Simulation summary

AlBGa$_2$N$_4$ [Pm]
functional: PW91
calculated bandgap energy: 2.59 eV

SiO2 [Pna21], -2.25% uniaxial strain along [001]
functional: Tersoff (force field)
mean atomic volume: 15.6 Å3/atom
experimental value: unstrained SiO2 (P3221): volume = 12.54 Å³/atom (diffraction)

S$_6$SnTa$_3$ [P6$_3$/mcm], (11$\bar{2}$0) in-plane biaxial strain of +2%
functional: GGA-PBE
electronic density of states near the Fermi level (within about 0.4 eV): 0.259 states/eV per atom

Ge$_3$Pd$_3$TaTi$_2$ [Amm2], (100) in-plane biaxial strain of +3%
functional: PET-OMat-S (machine-learned potential)
strain energy per atom: 11.44 meV/atom
average in-plane normal stress (+ tensile, − compressive): 3.273 GPa